Computed values

Calculations on Y$_{3}$In$_{2}$N$_{5}$ in Immm with LDA yield a computed band gap of 1.37 eV.

Calculations on the monoclinic HfO$_{2}$ (001) surface (t$_{film}$ = 7.8 Å) with HSEsol (remark: doubtful: the cells may differ in a second way, such as a distortion that only some of them made, so their differences needn't come from the stated change) yield an electron affinity of 2.61 eV. As measured, HfO2 (phase not stated) has an electron affinity of 2.7 eV.

With rev-vdW-DF2, we obtain for InMnPCl in R3m a formation energy of -0.40 eV/atom.

Calculations on In$_{2}$Ga$_{3}$AlAsP$_{5}$ in Cm with PBEsol yield a formation energy of -0.33 eV/atom.

With PBE, we obtain for ordered AlP$_{0.25}$As$_{0.5}$Sb$_{0.25}$ in R3m a formation energy of -0.40 eV/atom.

Calculations on the neutral Al self-interstitial in ordered Ga$_{0.5}$Al$_{0.5}$N in Cm (36-site supercell, all Δμ = 0 relative to the elemental phases) with LDA (remark: doubtful: it includes the strain energy of another functional's geometry) yield a formation energy of 6.90 eV.

With PBEsol, we obtain for the (100) surface of Ni2Cu in I4/mmm (3.7 Å film) a spin polarisation near the Fermi level of -73.06 % and a largest spin moment on one atom of 0.780 μB.

Calculations on the (010) surface of cerussite (PbCO$_{3}$) (t$_{film}$ = 5.2 Å) with PBE yield an electron affinity of 2.83 eV.

Calculations on ordered NaAl$_{0.5}$Ga$_{0.5}$F$_{4}$ in Amm2 with PBEsol (remark: doubtful) yield a hole mass (harmonic mean over directions) of 3.064 m_e.

Calculations on InGaS$_{3}$ in R3c with PBEsol yield a bulk modulus of 87 GPa.

With rev-vdW-DF2, we obtain for ordered WTe$_{0.25}$S$_{0.75}$Se in Pm a volume of 20.4 Å³/atom.

With HSE06@PBE, we obtain for a 2D slab of CdCl$_{2}$ in R$\bar{3}$m (4 layers thick) a computed band gap of 4.88 eV. Experiment gives bulk CdCl2 (R-3m) a band gap of 6.4 eV (single crystal, near-normal-incidence reflectance).

With PBEsol, we obtain for Hf-site Ta in BaHfZn$_{2}$ in P4/mmm (1 out of 8) a lattice constant c of 7.595 Å, a mean distance from the doped site to its 8 nearest neighbours of 2.772 Å and a change in volume per atom of -0.511 %.

Calculations on the antifluorite Li$_{2}$Te (111) surface (t$_{film}$ = 3.7 Å) with PBE yield a computed smallest direct gap of 3.182 eV.

Calculations on the cubic ZrC (110) surface (t$_{film}$ = 9.9 Å) with r2SCAN yield a density of states within about 0.2 eV of the Fermi level of 0.238 states/eV per atom.

Calculations on alpha-AgF$_{2}$ in Pbca with PBE+D3(BJ) yield a density of states within about 0.4 eV of the Fermi level of 0.534 states/eV per atom.

With PBE, we obtain for a neutral vacant Sc site in O3-NaScO$_{2}$ (28-site supercell, all Δμ = 0 relative to the elemental phases) a formation energy of 12.72 eV.

Calculations on the (11-20) surface of In2GaAs3 in P3m1 (4.3 Å film) with LDA yield an ionization energy of 5.33 eV.

Calculations on HfTe$_{2}$ in P$\bar{3}$m1 with PET-OMAD-S (machine-learned potential) (remark: doubtful: it includes the strain energy of another functional's geometry) yield a formation energy of -0.83 eV/atom.

Calculations on a neutral vacant Sn site in ordered Ge$_{0.5}$SiSn$_{0.5}$C in P3m1 (24-site supercell, all Δμ = 0 relative to the elemental phases) with PW91 (remark: doubtful: it includes the strain energy of another functional's geometry) yield a formation energy of 3.12 eV.

With r2SCAN, we obtain for the (10-10) surface of wurtzite InN in P63mc (12.2 Å film) (remark: doubtful: it includes the strain energy of another functional's geometry) a surface energy of 1.51 J/m2.

Calculations on Mn$_{2}$FeCoPd$_{2}$Ni$_{10}$ in I4/mmm with PET-OMat-S (machine-learned potential) yield a formation energy of -0.08 eV/atom.

Calculations on CuAl$_{7}$ in Pmmm with PBEsol yield a volume of 15.5 Å³/atom.

Calculations on a 2D slab of ordered W$_{0.5}$Mo$_{0.5}$O$_{3}$ in Amm2 (1-layer-thick film) with LDA (remark: doubtful) yield an ionization energy of 8.95 eV.

Calculations on the (11-20) surface of HfTaN2 in P-6m2 (6.0 Å film) with r2SCAN (remark: doubtful: it includes the strain energy of another functional's geometry) yield a surface energy of 2.48 J/m2.

Calculations on Ta$_{2}$Nb$_{4}$CN$_{2}$ in C2 with WC yield a density of states within about 0.4 eV of the Fermi level of 0.355 states/eV per atom.

With r2SCAN+rVV10, we obtain for the (10-10) surface of In6P3SbAs2 in P31m (6.4 Å film) a surface energy of 0.69 J/m2.

With PBEsol, we obtain for the (110) surface of CsLi2Cl3 in Cmcm (21.9 Å film) a surface energy of 0.09 J/m2.

With optB88-vdW, we obtain for ReO3-type MoO$_{3}$ in Pm$\bar{3}$m (remark: doubtful) a density of states within about 0.4 eV of the Fermi level of 0.202 states/eV per atom.

Calculations on a neutral Na vacancy (site 4 of 4) in Na4Mg4Sb3P in Cm (48-atom cell) with r2SCAN+D4 (remark: doubtful) yield a net spin moment of the cell of 0.500 μB and a largest spin moment on one atom of 0.024 μB.

With PET-OMat-S+D3(BJ) (machine-learned potential), we obtain for In3GaSeS3 in Pm a bulk modulus of 30 GPa.

With AM05, we obtain for Hf-site Ta in BaHfAl$_{4}$ in F$\bar{4}$3m (1 out of 4) (remark: doubtful: it includes the strain energy of another functional's geometry) a substitution energy of 1.40 eV.